Relaxed structures from a DFT study of Ir on Y's site in YOF (R-3m)

They can include metastable forms and reference structures, such as a clean host or a free molecule. Learned potentials proposed many of the starting structures, and made any amorphous part.

A periodic cell (F22IrO22Y21, atomic moments summing to 1.9 μB), relaxed in r2SCAN with forces of up to 0.22 eV/Å left:
66
Lattice="7.5924 -6.5752 0 -7.5924 -2.1917 6.2998 -1.8981 -7.6711 -6.2998" pbc="T T T"
F -0.028 -8.774 -5.622
Y -1.91 -9.926 -4.66
Y 3.727 -13.113 -4.525
Y 1.885 -9.842 -4.537
O -0.02 -10.965 -3.967
O 3.789 -10.915 -4.031
O -1.906 -7.653 -4.021
O 1.888 -7.634 -4.012
O -4.004 -6.462 -2.371
O 0.016 -13.166 -2.275
O 1.919 -9.858 -2.257
O -1.924 -9.829 -2.273
O 5.693 -9.825 -2.317
Ir -1.173 -8.096 -2.272
O -0.039 -6.583 -2.276
Y -3.874 -10.95 -1.705
Y 0.075 -11.033 -1.71
Y 3.829 -11.008 -1.721
Y -5.644 -7.682 -1.745
Y 1.991 -7.684 -1.733
Y 5.675 -7.642 -1.738
Y -0.062 -4.345 -1.714
F -5.719 -12.032 -0.671
F -1.901 -12.019 -0.73
F -7.598 -8.78 -0.68
F 3.816 -8.726 -0.673
F 1.864 -5.508 -0.727
F -0.034 -2.192 -0.681
F 1.858 -12.023 -0.623
F -3.974 -8.866 -0.623
F -0.077 -8.754 -0.628
F -1.893 -5.272 -0.598
F 1.85 -7.691 0.649
F -1.904 -14.257 0.676
F -3.798 -10.989 0.696
F -0.036 -10.951 0.695
F -5.738 -7.622 0.687
F 5.733 -7.644 0.697
F -3.849 -4.355 0.723
F 0.062 -4.362 0.689
F 3.75 -4.365 0.701
F -1.923 -7.635 0.862
Y -7.544 -8.722 1.617
Y -1.921 -12.038 1.732
Y 3.777 -8.781 1.723
Y -3.774 -8.726 1.679
Y -1.933 -5.497 1.714
Y 1.888 -5.495 1.743
Y -0.057 -8.729 1.756
Y -5.728 -5.454 1.757
O 3.753 -6.617 2.244
O -1.92 -9.863 2.3
O 1.848 -9.842 2.296
O -7.613 -6.607 2.316
O -3.857 -6.542 2.315
O 0.001 -6.536 2.319
O -1.871 -3.272 2.298
O -3.796 -8.752 3.997
O -0.031 -8.738 4.027
O -5.743 -5.455 4.037
O -1.939 -5.465 4.018
O -3.831 -2.225 3.969
Y -5.722 -3.27 4.544
Y -3.83 -6.559 4.567
Y -0.034 -6.544 4.57
F -1.941 -7.642 5.615

A periodic cell (F22IrO22Y21, charge +2), relaxed in r2SCAN with forces of up to 0.24 eV/Å left:
66
Lattice="7.5924 -6.5752 0 -7.5924 -2.1917 6.2998 -1.8981 -7.6711 -6.2998" pbc="T T T"
F -0.038 -8.785 -5.603
Y 3.762 -13.141 -4.658
Y -1.891 -9.882 -4.627
Y 1.877 -9.873 -4.529
O -1.916 -7.651 -3.985
O 1.828 -7.628 -3.954
O 1.982 -14.178 -3.909
O 3.787 -11.074 -3.946
O -0.056 -10.92 -3.881
O 5.691 -9.779 -2.363
O -0.009 -13.187 -2.26
O 1.974 -9.868 -2.311
O -1.891 -9.528 -2.185
O -0.279 -6.764 -2.178
O -3.507 -6.739 -2.151
Ir -1.895 -7.672 -1.981
Y 5.7 -7.623 -1.786
Y -3.896 -10.991 -1.677
Y 0.111 -10.985 -1.66
Y 3.865 -10.898 -1.696
Y -5.728 -7.747 -1.68
Y 1.953 -7.723 -1.681
Y -0.024 -4.313 -1.692
F 1.777 -5.536 -0.851
F 2.016 -12.095 -0.819
F -1.924 -11.904 -0.812
F -5.71 -12.03 -0.67
F -7.572 -8.795 -0.666
F 3.808 -8.782 -0.681
F -0.02 -2.203 -0.693
F -4.061 -8.953 -0.581
F 0.299 -8.949 -0.56
F -1.869 -5.148 -0.591
F -1.887 -7.665 0.17
F -1.883 -14.2 0.626
F 0.023 -11.173 0.695
F 5.71 -7.666 0.673
F -5.76 -7.604 0.699
F 2.02 -7.561 0.741
F 3.685 -4.387 0.673
F 0.112 -4.341 0.724
F -3.818 -11.076 0.793
F -3.834 -4.348 0.755
Y -1.897 -12.066 1.729
Y -7.579 -8.755 1.659
Y -3.82 -8.786 1.706
Y 3.802 -8.752 1.749
Y 0.011 -8.746 1.691
Y -1.906 -5.448 1.715
Y -5.686 -5.491 1.762
Y 1.893 -5.468 1.795
O -1.882 -9.8 2.2
O -3.755 -6.618 2.247
O -0.049 -6.573 2.248
O 1.859 -9.849 2.26
O -7.601 -6.682 2.4
O -1.823 -3.256 2.361
O -3.793 -8.791 4.006
O -0.01 -8.733 4.014
O -5.691 -5.461 3.992
O -1.946 -5.48 4.014
O -3.85 -2.219 3.962
Y -3.823 -6.593 4.537
Y -0.043 -6.554 4.535
Y -5.727 -3.282 4.533
F -1.935 -7.645 5.637

A periodic cell (F22IrO22Y21, charge +4, atomic moments summing to 1.8 μB), relaxed in r2SCAN with forces of up to 0.30 eV/Å left:
66
Lattice="7.5924 -6.5752 0 -7.5924 -2.1917 6.2998 -1.8981 -7.6711 -6.2998" pbc="T T T"
F -0.075 -8.763 -5.578
Y 3.704 -13.102 -4.787
Y 1.847 -9.873 -4.501
O 2.034 -14.158 -3.879
O 3.799 -11.128 -3.905
O -1.947 -7.616 -3.907
O 1.764 -7.623 -3.912
O -0.095 -10.892 -3.833
O 5.702 -9.75 -2.381
O -0.006 -13.206 -2.259
O 2.001 -9.871 -2.295
O -1.877 -9.435 -2.086
O -0.34 -6.809 -2.069
Ir -1.899 -7.662 -1.984
O -3.444 -6.778 -1.986
Y 3.893 -10.834 -1.67
Y -5.771 -7.785 -1.672
Y -0.014 -4.254 -1.697
Y -3.964 -11.04 -1.63
Y 0.186 -11.045 -1.623
Y 2.01 -7.743 -1.64
F -1.926 -11.832 -0.857
F 1.725 -5.561 -0.9
F 2.088 -12.135 -0.839
F -7.591 -8.808 -0.688
F 3.848 -8.759 -0.66
F -0.013 -2.184 -0.708
F -5.763 -12.044 -0.648
F -4.046 -8.967 -0.578
F 0.31 -8.971 -0.559
F -1.845 -5.155 -0.606
F -1.855 -7.673 0.044
F -1.904 -14.207 0.591
F 0.044 -11.241 0.693
F -5.775 -7.622 0.686
F 5.757 -7.634 0.669
F 3.659 -4.395 0.669
F 0.126 -4.319 0.71
F -3.855 -11.11 0.824
F 2.051 -7.541 0.756
F -3.798 -4.329 0.766
Y -7.561 -8.739 1.566
Y 0.005 -2.242 1.594
Y -1.898 -12.073 1.72
Y -3.852 -8.812 1.726
Y 0.037 -8.751 1.694
Y -5.662 -5.492 1.747
Y -1.908 -5.414 1.736
Y 3.824 -8.74 1.763
Y 1.881 -5.466 1.807
O 1.876 -9.852 2.241
O -1.882 -9.787 2.152
O -3.743 -6.636 2.211
O -0.061 -6.56 2.221
O -7.623 -6.744 2.421
O -1.782 -3.217 2.409
O -3.795 -8.805 3.993
O -0.005 -8.72 3.991
O -5.696 -5.458 3.963
O -1.979 -5.481 4.011
O -3.862 -2.229 3.968
Y -1.879 -9.792 4.479
Y -3.853 -6.606 4.505
Y -0.061 -6.543 4.505
Y -5.736 -3.287 4.507
F -1.96 -7.635 5.581

A periodic cell (F22IrO22Y21, charge -2), relaxed in r2SCAN with forces of up to 0.26 eV/Å left:
66
Lattice="7.5924 -6.5752 0 -7.5924 -2.1917 6.2998 -1.8981 -7.6711 -6.2998" pbc="T T T"
F 0.001 -8.782 -5.642
Y -1.883 -9.873 -4.552
Y 3.759 -13.134 -4.498
Y 1.889 -9.842 -4.536
O -1.93 -7.654 -4.079
O 0.037 -11.008 -4.026
O 3.808 -10.924 -4.029
Ir -1.014 -8.186 -2.352
O -0.005 -13.159 -2.286
O -1.968 -10.006 -2.303
O 1.955 -9.878 -2.277
O 5.677 -9.814 -2.305
O -4.035 -6.455 -2.35
O 0.08 -6.445 -2.3
Y 0.018 -10.945 -1.761
Y 1.885 -7.679 -1.776
Y 3.815 -11 -1.723
Y -3.848 -10.932 -1.729
Y -5.679 -7.669 -1.726
Y 5.655 -7.645 -1.725
Y -0.062 -4.356 -1.71
F -1.894 -12.084 -0.678
F -5.719 -12.049 -0.676
F -7.612 -8.777 -0.673
F 3.789 -8.727 -0.672
F 1.918 -5.459 -0.664
F -0.035 -2.169 -0.669
F 1.813 -12.017 -0.617
F -4.001 -8.854 -0.615
F 0 -8.78 -0.613
F -1.91 -5.259 -0.586
F -1.908 -14.256 0.684
F -3.777 -10.996 0.671
F -0.056 -10.923 0.704
F 1.853 -7.674 0.667
F 5.683 -7.654 0.684
F -5.754 -7.615 0.715
F -3.888 -4.361 0.703
F 0.044 -4.363 0.716
F 3.812 -4.38 0.694
F -1.915 -7.636 0.851
Y -1.92 -12.036 1.728
Y -7.584 -8.771 1.744
Y 3.762 -8.778 1.719
Y -3.778 -8.719 1.679
Y -0.063 -8.729 1.748
Y -5.75 -5.456 1.747
Y -1.925 -5.485 1.708
Y 1.897 -5.496 1.736
O -5.637 -9.843 2.241
O -1.928 -9.854 2.308
O 1.835 -9.842 2.301
O 3.755 -6.62 2.261
O -7.632 -6.541 2.297
O -3.854 -6.53 2.308
O -0.002 -6.544 2.319
O -1.941 -3.288 2.262
O -3.81 -8.737 3.997
O -0.036 -8.744 4.022
O -5.733 -5.454 4.033
O -1.924 -5.47 4.013
O -3.85 -2.215 3.975
Y -3.824 -6.56 4.569
Y -0.019 -6.543 4.582
Y -5.73 -3.271 4.565
F -1.923 -7.651 5.608

A periodic cell (F22IrO22Y21, charge -1, atomic moments summing to 1 μB), relaxed in r2SCAN with forces of up to 0.21 eV/Å left:
66
Lattice="7.5924 -6.5752 0 -7.5924 -2.1917 6.2998 -1.8981 -7.6711 -6.2998" pbc="T T T"
F -0.005 -8.784 -5.625
Y -1.895 -9.888 -4.598
Y 3.737 -13.122 -4.522
Y 1.896 -9.845 -4.541
O -1.941 -7.635 -4.087
O 0.021 -10.984 -3.992
O 3.799 -10.917 -4.031
O 1.927 -7.653 -4.031
O -4.021 -6.459 -2.366
O 0.009 -13.166 -2.279
O -1.921 -9.928 -2.307
O 1.93 -9.864 -2.261
O 5.69 -9.828 -2.313
Ir -1.134 -8.115 -2.326
O 0.046 -6.525 -2.305
Y 1.959 -7.679 -1.75
Y 0.056 -11.006 -1.73
Y 3.823 -11.006 -1.724
Y -3.841 -10.936 -1.725
Y -5.658 -7.681 -1.736
Y 5.676 -7.651 -1.733
Y -0.055 -4.363 -1.715
F -5.706 -12.037 -0.678
F -1.892 -12.048 -0.712
F -7.604 -8.785 -0.674
F 3.804 -8.732 -0.68
F 1.902 -5.49 -0.696
F -0.029 -2.183 -0.679
F 1.841 -12.028 -0.618
F -3.977 -8.858 -0.623
F -0.067 -8.752 -0.64
F -1.897 -5.272 -0.596
F -1.904 -14.236 0.668
F -3.779 -10.991 0.679
F -0.038 -10.933 0.691
F 1.851 -7.694 0.651
F 5.696 -7.659 0.681
F -5.744 -7.629 0.704
F -3.863 -4.36 0.709
F 0.061 -4.356 0.701
F 3.781 -4.371 0.69
F -1.919 -7.636 0.864
Y -1.914 -12.04 1.728
Y 3.776 -8.784 1.72
Y -7.571 -8.75 1.69
Y -3.772 -8.728 1.678
Y -0.056 -8.731 1.744
Y -1.923 -5.49 1.709
Y 1.894 -5.493 1.737
Y -5.734 -5.458 1.753
O 3.75 -6.621 2.247
O -1.918 -9.862 2.302
O 1.847 -9.846 2.299
O -7.617 -6.571 2.302
O -3.85 -6.538 2.311
O 0.006 -6.541 2.314
O -1.903 -3.282 2.276
O -3.795 -8.746 3.997
O -0.028 -8.743 4.019
O -5.732 -5.46 4.037
O -1.923 -5.468 4.012
O -3.833 -2.221 3.972
Y -3.819 -6.556 4.565
Y -0.021 -6.548 4.575
Y -5.721 -3.273 4.555
F -1.927 -7.648 5.61

A periodic cell (F22IrO22Y21, charge +1, atomic moments summing to 1 μB), relaxed in r2SCAN with forces of up to 0.15 eV/Å left:
66
Lattice="7.5924 -6.5752 0 -7.5924 -2.1917 6.2998 -1.8981 -7.6711 -6.2998" pbc="T T T"
F -0.06 -8.758 -5.599
Y 3.774 -13.122 -4.592
Y -1.873 -9.908 -4.571
Y 1.884 -9.853 -4.557
O 3.779 -10.957 -4.051
O 0.018 -10.952 -3.955
O 1.972 -14.195 -3.913
O -1.997 -7.734 -3.929
O 1.828 -7.629 -3.949
O 5.698 -9.793 -2.375
O -0.021 -13.174 -2.28
O -5.724 -9.887 -2.29
O 1.953 -9.869 -2.321
O -1.746 -9.746 -2.196
O -0.353 -6.782 -2.237
O -3.558 -6.486 -2.218
Ir -2.033 -7.754 -1.902
Y 5.691 -7.642 -1.75
Y -3.818 -10.977 -1.718
Y 0.083 -10.959 -1.688
Y 3.853 -10.892 -1.715
Y -5.717 -7.688 -1.701
Y 1.886 -7.723 -1.694
Y -0.051 -4.371 -1.713
F -3.775 -8.743 -0.939
F 1.762 -5.554 -0.845
F -5.7 -12.052 -0.664
F 1.957 -12.086 -0.736
F -1.938 -12.035 -0.704
F -7.577 -8.764 -0.666
F 3.792 -8.761 -0.678
F -0.025 -2.239 -0.675
F 0.316 -8.933 -0.524
F -1.873 -5.082 -0.543
F -1.914 -7.644 0.282
F 3.702 -4.431 0.65
F -1.892 -14.29 0.692
F 0.008 -11.113 0.718
F -3.841 -10.882 0.676
F -5.661 -7.706 0.667
F 5.696 -7.659 0.672
F 0.118 -4.377 0.748
F 2.015 -7.573 0.755
F -3.855 -4.346 0.759
Y -1.894 -12.047 1.71
Y -7.638 -8.797 1.728
Y -3.815 -8.768 1.74
Y 0.012 -8.765 1.712
Y -1.904 -5.469 1.706
Y 3.806 -8.754 1.76
Y -5.69 -5.488 1.753
Y 1.897 -5.48 1.779
O -1.892 -9.803 2.227
O 1.872 -9.852 2.291
O -3.766 -6.602 2.265
O -0.05 -6.599 2.272
O -1.843 -3.27 2.336
O -7.582 -6.677 2.352
O -3.802 -8.783 3.994
O -0.01 -8.761 4.036
O -5.699 -5.477 3.999
O -1.93 -5.475 4.009
Y -3.817 -6.585 4.552
Y -0.033 -6.574 4.554
Y -5.717 -3.295 4.555
F -1.923 -7.644 5.629

A periodic cell (F22IrO22Y21, charge +3, atomic moments summing to 0.9 μB), relaxed in r2SCAN with forces of up to 0.22 eV/Å left:
66
Lattice="7.5924 -6.5752 0 -7.5924 -2.1917 6.2998 -1.8981 -7.6711 -6.2998" pbc="T T T"
F -0.064 -8.772 -5.572
Y 3.722 -13.116 -4.758
Y -1.894 -9.892 -4.653
Y 1.863 -9.874 -4.515
O 2.025 -14.16 -3.877
O 3.796 -11.118 -3.912
O -0.07 -10.913 -3.861
O -1.967 -7.614 -3.949
O 1.806 -7.628 -3.942
O 5.696 -9.763 -2.367
O -0.012 -13.199 -2.257
O 1.988 -9.864 -2.309
O -1.822 -9.458 -2.175
O -0.299 -6.837 -2.172
Ir -1.932 -7.648 -1.985
O -3.474 -6.758 -1.972
Y 5.705 -7.612 -1.807
Y -3.934 -11.019 -1.654
Y 3.875 -10.845 -1.676
Y -5.772 -7.774 -1.663
Y 1.973 -7.729 -1.663
Y -0.017 -4.284 -1.692
Y 0.147 -11.007 -1.641
F -1.928 -11.857 -0.852
F 1.747 -5.546 -0.878
F 2.053 -12.114 -0.834
F -5.741 -12.035 -0.658
F -7.59 -8.808 -0.664
F 3.819 -8.765 -0.671
F -0.013 -2.195 -0.696
F -4.044 -8.97 -0.587
F -1.847 -5.163 -0.608
F 0.344 -8.977 -0.535
F -1.852 -7.685 0.089
F -1.897 -14.19 0.6
F 0.03 -11.221 0.69
F 5.726 -7.653 0.66
F -5.77 -7.617 0.692
F 3.674 -4.396 0.662
F 0.115 -4.326 0.724
F -3.833 -11.107 0.808
F 2.048 -7.538 0.758
F -3.81 -4.334 0.756
Y -7.575 -8.748 1.634
Y -1.895 -12.072 1.729
Y -3.835 -8.804 1.713
Y 0.026 -8.747 1.695
Y -1.905 -5.425 1.723
Y 3.813 -8.742 1.76
Y -5.677 -5.493 1.751
Y 1.888 -5.462 1.806
O -1.88 -9.796 2.178
O -3.746 -6.628 2.219
O -0.056 -6.564 2.235
O 1.866 -9.852 2.252
O -7.609 -6.707 2.414
O -1.808 -3.234 2.39
O -3.796 -8.796 3.996
O -0.008 -8.725 4.004
O -5.694 -5.46 3.974
O -1.968 -5.48 4.009
O -3.865 -2.224 3.969
Y -3.843 -6.601 4.511
Y -0.053 -6.545 4.518
Y -5.737 -3.287 4.524
F -1.949 -7.638 5.598

A periodic cell (F22IrO22Y21, charge +4, atomic moments summing to 1.8 μB), relaxed in r2SCAN with forces of up to 0.22 eV/Å left:
66
Lattice="7.5924 -6.5752 0 -7.5924 -2.1917 6.2998 -1.8981 -7.6711 -6.2998" pbc="T T T"
F -0.085 -8.765 -5.566
Y 3.7 -13.106 -4.784
Y 1.845 -9.874 -4.502
O 2.028 -14.163 -3.882
O 3.8 -11.141 -3.889
O -1.941 -7.591 -3.881
O 1.765 -7.625 -3.911
O -0.105 -10.9 -3.833
O 5.702 -9.762 -2.364
O -0.009 -13.215 -2.268
O 1.998 -9.877 -2.3
O -1.893 -9.42 -2.088
O -0.324 -6.828 -2.05
Ir -1.899 -7.655 -1.959
O -3.464 -6.809 -1.977
Y 3.887 -10.84 -1.662
Y -5.779 -7.797 -1.672
Y -0.016 -4.263 -1.688
Y 0.182 -11.058 -1.622
Y -3.974 -11.046 -1.625
Y 2.006 -7.753 -1.635
F -1.926 -11.822 -0.885
F 1.733 -5.56 -0.861
F 2.087 -12.139 -0.836
F -7.603 -8.818 -0.693
F 3.848 -8.759 -0.654
F -0.011 -2.182 -0.709
F -5.779 -12.042 -0.644
F -4.072 -8.991 -0.568
F 0.297 -8.989 -0.567
F -1.851 -5.238 -0.648
F -1.869 -7.71 0.083
F -1.906 -14.2 0.593
F 0.035 -11.265 0.696
F -5.779 -7.618 0.685
F 5.765 -7.638 0.681
F 3.662 -4.388 0.674
F 0.088 -4.326 0.711
F -3.849 -11.135 0.824
F 2.037 -7.559 0.759
F -3.782 -4.336 0.759
Y -7.556 -8.742 1.563
Y -0.002 -2.248 1.598
Y -1.901 -12.079 1.736
Y -3.845 -8.817 1.721
Y 0.028 -8.759 1.688
Y -5.665 -5.502 1.743
Y -1.913 -5.423 1.734
Y 3.813 -8.751 1.761
Y 1.873 -5.475 1.792
O 1.868 -9.867 2.239
O -1.885 -9.803 2.169
O -3.748 -6.643 2.217
O -0.067 -6.566 2.222
O -7.627 -6.756 2.435
O -1.784 -3.217 2.42
O -3.805 -8.81 3.994
O -0.01 -8.728 3.985
O -5.701 -5.473 3.963
O -1.982 -5.486 4.01
O -3.871 -2.235 3.958
Y -1.883 -9.799 4.49
Y -3.852 -6.611 4.514
Y -0.063 -6.554 4.507
Y -5.742 -3.295 4.508
F -1.961 -7.644 5.577

A periodic cell (F22IrO22Y21, charge +4, atomic moments summing to 1.8 μB), relaxed in r2SCAN with forces of up to 0.23 eV/Å left:
66
Lattice="7.5924 -6.5752 0 -7.5924 -2.1917 6.2998 -1.8981 -7.6711 -6.2998" pbc="T T T"
F -0.099 -8.742 -5.563
Y 3.689 -13.083 -4.774
Y 1.831 -9.854 -4.514
O 2.001 -14.147 -3.897
O 3.787 -11.111 -3.899
O 1.77 -7.608 -3.922
O -1.951 -7.52 -3.871
O -0.138 -10.888 -3.847
O -0.02 -13.194 -2.269
O 1.976 -9.863 -2.314
O 5.692 -9.755 -2.342
O -1.908 -9.326 -2.081
O -0.269 -6.852 -2.082
O -3.536 -6.824 -2.009
Ir -1.908 -7.567 -1.936
Y 3.859 -10.832 -1.681
Y -5.791 -7.78 -1.676
Y -0.012 -4.25 -1.705
Y -3.986 -11.022 -1.624
Y 0.162 -11.035 -1.626
Y 1.995 -7.739 -1.638
F -1.937 -11.783 -0.896
F 2.062 -12.104 -0.817
F 1.731 -5.529 -0.836
F -1.865 -5.402 -0.828
F -5.792 -12.023 -0.65
F -7.616 -8.801 -0.693
F 3.829 -8.749 -0.658
F -0.01 -2.169 -0.707
F -4.093 -8.984 -0.562
F 0.297 -8.983 -0.561
F -1.882 -7.701 0.112
F -1.914 -14.17 0.587
F 0.017 -11.235 0.698
F -5.785 -7.6 0.681
F 5.756 -7.618 0.681
F 3.65 -4.362 0.675
F -3.716 -4.333 0.721
F -0.01 -4.321 0.688
F -3.857 -11.119 0.819
F 2.021 -7.546 0.756
Y -7.562 -8.722 1.57
Y -0.02 -2.217 1.599
Y -1.91 -12.059 1.74
Y -3.847 -8.798 1.718
Y 0.022 -8.753 1.686
Y -5.672 -5.489 1.733
Y 3.808 -8.732 1.755
Y 1.857 -5.46 1.784
Y -1.917 -5.416 1.752
O 1.879 -9.86 2.221
O -1.894 -9.792 2.181
O -3.756 -6.623 2.219
O -0.072 -6.556 2.224
O -7.631 -6.725 2.424
O -1.79 -3.191 2.434
O -3.814 -8.79 3.999
O -0.013 -8.719 3.979
O -5.705 -5.458 3.957
O -1.987 -5.471 4.002
O -3.885 -2.214 3.954
Y -1.893 -9.785 4.492
Y -3.861 -6.596 4.516
Y -0.066 -6.543 4.509
Y -5.748 -3.282 4.5
F -1.966 -7.626 5.581

A periodic cell (F22IrO22Y21, charge +3, atomic moments summing to 0.9 μB), relaxed in r2SCAN with forces of up to 0.15 eV/Å left:
66
Lattice="7.5924 -6.5752 0 -7.5924 -2.1917 6.2998 -1.8981 -7.6711 -6.2998" pbc="T T T"
F -0.071 -8.768 -5.569
Y 3.72 -13.113 -4.746
Y -1.906 -9.875 -4.642
Y 1.856 -9.869 -4.524
O 2.002 -14.161 -3.904
O 3.795 -11.121 -3.904
O -0.088 -10.916 -3.868
O -1.942 -7.552 -3.931
O 1.798 -7.622 -3.939
O -0.015 -13.202 -2.269
O 1.981 -9.87 -2.321
O 5.69 -9.771 -2.346
O -1.897 -9.414 -2.222
O -0.261 -6.865 -2.084
Ir -1.907 -7.594 -1.963
O -3.53 -6.83 -2.003
Y 5.706 -7.612 -1.799
Y -3.938 -11.006 -1.66
Y 3.86 -10.863 -1.68
Y -5.776 -7.776 -1.675
Y 1.984 -7.745 -1.656
Y -0.017 -4.271 -1.682
Y 0.13 -11.014 -1.647
F -1.932 -11.839 -0.889
F 2.037 -12.102 -0.828
F 1.751 -5.537 -0.842
F -5.753 -12.018 -0.664
F -7.6 -8.813 -0.675
F 3.822 -8.769 -0.665
F -1.862 -5.295 -0.705
F -0.011 -2.177 -0.703
F -4.106 -9.004 -0.555
F 0.32 -9.004 -0.546
F -1.882 -7.714 0.125
F -1.896 -14.164 0.587
F 0.011 -11.249 0.692
F -5.783 -7.599 0.685
F 2.023 -7.557 0.748
F 5.737 -7.646 0.674
F 3.674 -4.375 0.663
F -3.782 -4.348 0.734
F 0.051 -4.323 0.711
F -3.827 -11.129 0.813
Y -7.566 -8.742 1.605
Y -1.9 -12.075 1.745
Y -3.833 -8.804 1.71
Y 0.013 -8.754 1.686
Y 3.802 -8.747 1.748
Y -5.684 -5.498 1.743
Y -1.913 -5.427 1.72
Y 1.873 -5.465 1.784
O 1.863 -9.864 2.235
O -1.888 -9.803 2.192
O -3.757 -6.631 2.222
O -0.065 -6.567 2.225
O -7.619 -6.727 2.437
O -1.817 -3.231 2.387
O -3.877 -2.218 3.947
O -3.802 -8.796 4.001
O -0.012 -8.724 3.99
O -5.698 -5.465 3.973
O -1.972 -5.478 3.999
Y -3.841 -6.598 4.516
Y -0.058 -6.545 4.513
Y -5.742 -3.287 4.513
F -1.948 -7.639 5.598

A periodic cell (F22IrO22Y21, charge +1, atomic moments summing to 0.9 μB), relaxed in r2SCAN with forces of up to 0.18 eV/Å left:
66
Lattice="7.5924 -6.5752 0 -7.5924 -2.1917 6.2998 -1.8981 -7.6711 -6.2998" pbc="T T T"
F -0.042 -8.779 -5.589
Y 3.746 -13.137 -4.615
Y -1.876 -9.859 -4.58
Y 1.894 -9.871 -4.552
O 3.792 -11.04 -3.976
O -1.954 -7.617 -3.993
O 1.879 -7.642 -4.004
O 1.946 -14.198 -3.943
O -0.026 -10.944 -3.933
O 5.689 -9.798 -2.35
O -0.015 -13.18 -2.271
O 1.963 -9.869 -2.339
O -1.756 -9.557 -2.22
O -0.162 -6.867 -2.211
O -3.681 -6.657 -2.165
Ir -1.965 -7.62 -1.97
Y 5.691 -7.638 -1.768
Y -3.856 -10.959 -1.699
Y 0.072 -10.941 -1.686
Y 3.832 -10.93 -1.713
Y -5.72 -7.709 -1.692
Y 1.92 -7.726 -1.703
Y -0.022 -4.355 -1.693
F -1.922 -11.926 -0.818
F 1.799 -5.519 -0.816
F -5.701 -12.01 -0.679
F 1.951 -12.04 -0.743
F -7.572 -8.799 -0.658
F 3.8 -8.797 -0.678
F -0.013 -2.215 -0.689
F -4.046 -8.945 -0.596
F -1.87 -5.198 -0.619
F 0.362 -8.992 -0.502
F -1.915 -7.657 0.212
F -1.874 -14.187 0.63
F -0.012 -11.173 0.723
F 5.702 -7.67 0.673
F -5.756 -7.605 0.7
F 2.01 -7.565 0.738
F 3.706 -4.384 0.658
F 0.083 -4.348 0.73
F -3.785 -11.067 0.759
F -3.818 -4.357 0.761
Y -1.895 -12.07 1.739
Y -7.58 -8.778 1.707
Y -3.803 -8.777 1.697
Y 0.006 -8.752 1.702
Y 3.796 -8.749 1.741
Y -1.906 -5.451 1.713
Y -5.698 -5.492 1.753
Y 1.891 -5.47 1.781
O -1.885 -9.803 2.222
O 1.859 -9.853 2.268
O -3.759 -6.61 2.252
O -0.053 -6.58 2.254
O -7.597 -6.689 2.408
O -1.822 -3.252 2.356
O -3.792 -8.783 4.009
O -0.012 -8.741 4.026
O -5.689 -5.466 3.996
O -1.939 -5.473 4.011
O -3.842 -2.208 3.959
Y -3.815 -6.592 4.538
Y -0.034 -6.555 4.548
Y -5.72 -3.281 4.537
F -1.924 -7.645 5.645
